DFT results

GeSiO4 [I-4] by DFT-PBE (remark: doubtful) → directionally averaged hole effective mass (harmonic mean) 5.740 mₑ
B2 CoFe [Pm-3m] by CHGNet 0.3.0 (machine-learned potential) → V/N 11 Å³ per atom [lab value: volume = 11.66 Å³/atom (diffraction)]